DFT results

Within PET-OMAD-S (machine-learned potential), AuCoNi2Si4 (Pm, monoclinic) (under biaxial strain of -1% in the (001) plane) is found to have an energy difference ΔE with respect to the unstrained lattice of 2.050 meV per atom and a ⟨σ∥⟩ (tension positive) of -2.625 GPa.

Al6CuIrMo (I4mm, tetragonal) was studied in PET-OMat-S (machine-learned potential), where its lowest optical-branch frequency at the BZ center (negative for an imaginary mode) equals 81.08 cm^-1.

Fe2MnSi (R-3m, rhombohedral) (under biaxial strain of -0.75% in the (11-20) plane) was studied in PBE (remark: doubtful), where its magnetic moment per atom equals 0.0 μB/atom. Measurements on unstrained Fe2MnSi (L21, Fm-3m) find a saturation moment per atom of 0.44 μB (spontaneous magnetisation at 4.2 or 5 K).

CHfO4 (Cc, monoclinic) was studied in LDA (remark: doubtful: it includes the strain energy of another functional's geometry), where its ΔEf equals -2.5 eV atom⁻¹.

Within LDA, ordered CoGe1.75Si0.25 (C2, monoclinic) (-0.75% uniaxial deformation along [100]) is found to have an electronic DOS in a window of about ±0.4 eV centered on the Fermi energy of 0.433 states/eV per atom.

Al10NbTi2W3 (P4mm, tetragonal) was studied in PBE, where its calculated bandgap energy equals 0.0 eV.

ordered FeSn0.25Ge1.75 (Amm2, orthorhombic) (under biaxial strain of -2% in the (100) plane) was studied in SevenNet-l3i5 (machine-learned potential), where its average volume per atom equals 15 A^3/atom.

N3NbTiZr (Imm2, orthorhombic) (-2.25% uniaxial deformation along [100]) was studied in PBE, where its first-shell Ti bond distance (max.) equals 2.221 angstrom and its average lateral strain equals 0.590 %.

Within r²SCAN, 2H-gallium antimonide (at a pressure of 2 GPa) is found to have an average volume per atom of 28 A^3/atom.

aluminum antimonide (F-43m, cubic) was studied in PBEsol (remark: without LO-TO splitting), where its highest phonon wavenumber at q = 0 (without LO–TO splitting) equals 311 cm^-1. Measurements on it find a highest zone-centre phonon of 319 cm⁻¹ (infrared reststrahlen reflectivity).

Within PBEsol, FeB-type NiY is found to have an electronic DOS in a window of about ±0.2 eV centered on the Fermi energy of 0.748 states/eV per atom.

Within SevenNet-l3i5 (machine-learned potential), Cu2In2S3Se (C2) is found to have an average volume per atom of 23 A^3/atom.

Within PET-OMAD-S (machine-learned potential), CN2Ta6 (P312, trigonal) (-1.2% uniaxial deformation along [0001]) is found to have an energy difference ΔE with respect to the unstrained lattice of 1.727 meV per atom and a uniaxial tensile stress (negative in compression) of -3.637 GPa.

NiAl (R-3m) (+1.6% uniaxial strain along [1-100], other dimensions held) was studied in PBEsol, where its mean nearest-neighbour distance equals 2.485 angstrom, its shortest Al–X distance (X in the first shell) equals 2.485 angstrom and its first-shell Al bond distance (max.) equals 2.733 angstrom.

Within GFN1-xTB (tight binding), molybdenum sulfide selenide (C2/m, monoclinic) (under biaxial strain of +2% in the (100) plane, other dimensions fixed) (remark: doubtful: it relaxed to a cell whose proportions differ from the given one's by over 8%) is found to have a calculated minimum direct band gap of 1.081 eV.

Within PBE+U, CdF6FeRb (Imma, orthorhombic) is found to have a largest atomic spin magnetic moment of 4.410 Bohr magnetons.